Computed values

Zn₂Re₂O₇ in No. 227 by PET-OMat-S (machine-learned potential) => polycrystalline longitudinal elastic wave velocity vl 5.501 km/s, transverse acoustic velocity vT in polycrystalline form 2.863 km/s, ΘD (elastic) 417.6 K
rock-salt MgSe in Fm-3m by PET-OMAD-S (machine-learned potential) => polycrystalline longitudinal elastic wave velocity vl 5.307 km/s, transverse acoustic velocity vT in polycrystalline form 3.157 km/s, ΘD (elastic) 382.1 K
fcc iridium by GFN1-xTB (tight binding) => polycrystalline longitudinal elastic wave velocity vl 4.127 km/s, transverse acoustic velocity vT in polycrystalline form 2.264 km/s, ΘD (elastic) 303.2 K [experiment: longitudinal speed of sound 5.38 km/s (298 K), transverse speed of sound 3050 m/s (fcc), Debye temperature 420 K (calorimetric, fit of specific heat)]
cubic antiperovskite Ca₃PbO, under an applied pressure of 1 GPa by rSCAN => polycrystalline longitudinal elastic wave velocity vl 4.957 km/s, transverse acoustic velocity vT in polycrystalline form 3.078 km/s, ΘD (elastic) 358.6 K
LiLaSn₂O₆ in No. 225 by MACE-MPA-0+D3(BJ) (machine-learned potential) => polycrystalline longitudinal elastic wave velocity vl 6.733 km/s, transverse acoustic velocity vT in polycrystalline form 3.742 km/s, ΘD (elastic) 525.9 K
SnSiO4 in F-43m by SevenNet-l3i5 (machine-learned potential) => polycrystalline longitudinal elastic wave velocity vl 7.022 km/s, transverse acoustic velocity vT in polycrystalline form 2.865 km/s, ΘD (elastic) 340.7 K
tin monophosphide in No. 107 by GGA-PBEsol => polycrystalline longitudinal elastic wave velocity vl 4.611 km/s, transverse acoustic velocity vT in polycrystalline form 2.653 km/s, ΘD (elastic) 314.7 K
Mg3Ag2S4 in P-43m by PET-OMat-S (machine-learned potential) => polycrystalline longitudinal elastic wave velocity vl 4.543 km/s, transverse acoustic velocity vT in polycrystalline form 2.083 km/s, ΘD (elastic) 246.8 K
potassium calcium fluoride fluoroperovskite in No. 221 by PET-OMat-S (machine-learned potential) => polycrystalline longitudinal elastic wave velocity vl 5.701 km/s, transverse acoustic velocity vT in polycrystalline form 3.164 km/s, ΘD (elastic) 400.5 K
Cu3Au-type PtCu₃ by EAM (force field) => polycrystalline longitudinal elastic wave velocity vl 4.135 km/s, transverse acoustic velocity vT in polycrystalline form 1.952 km/s, ΘD (elastic) 287.2 K
W in Im-3m by CHGNet 0.3.0 (machine-learned potential) => polycrystalline longitudinal elastic wave velocity vl 4.216 km/s, transverse acoustic velocity vT in polycrystalline form 1.685 km/s, ΘD (elastic) 224.7 K [experiment: longitudinal speed of sound 5.17 km/s, transverse speed of sound 2.9092 km/s, Debye temperature 400 K (bcc)]
Y₃GaP₄ in No. 221, cell parameters taken from Y₃InP₄ by PET-MAD-S 1.6 (machine-learned potential) => polycrystalline longitudinal elastic wave velocity vl 5.631 km/s, transverse acoustic velocity vT in polycrystalline form 3.224 km/s, ΘD (elastic) 376.4 K
half-Heusler HfNiSi by PET-OMat-S+D3(BJ) (machine-learned potential) => polycrystalline longitudinal elastic wave velocity vl 5.596 km/s, transverse acoustic velocity vT in polycrystalline form 3.215 km/s, ΘD (elastic) 425.9 K
open-framework Si (Si24) in Cmcm by GGA-PBE => polycrystalline longitudinal elastic wave velocity vl 8.157 km/s, transverse acoustic velocity vT in polycrystalline form 4.742 km/s, ΘD (elastic) 559.2 K [experiment: Si (Fd-3m): longitudinal speed of sound 9.04 km/s, transverse speed of sound 5.35 km/s (298 K, isotropic average from elastic moduli); Si (phase not stated): Debye temperature 645 K (low temperature limit)]
ordered K₀.₅Rb₀.₅Au in No. 225 by PET-OMAD-S (machine-learned potential) => polycrystalline longitudinal elastic wave velocity vl 2.062 km/s, transverse acoustic velocity vT in polycrystalline form 1.124 km/s, ΘD (elastic) 118.8 K
tin monosulfide in No. 225, cell parameters taken from PbS by MACE-MPA-0 (machine-learned potential) => polycrystalline longitudinal elastic wave velocity vl 3.824 km/s, transverse acoustic velocity vT in polycrystalline form 2.154 km/s, ΘD (elastic) 237.1 K [experiment: unstrained SnS (Pnma): longitudinal speed of sound 3715 m/s (ultrasonic pulse echo), transverse speed of sound 1701 m/s (ultrasonic pulse echo); unstrained SnS (phase not stated): Debye temperature 270 K (80 K)]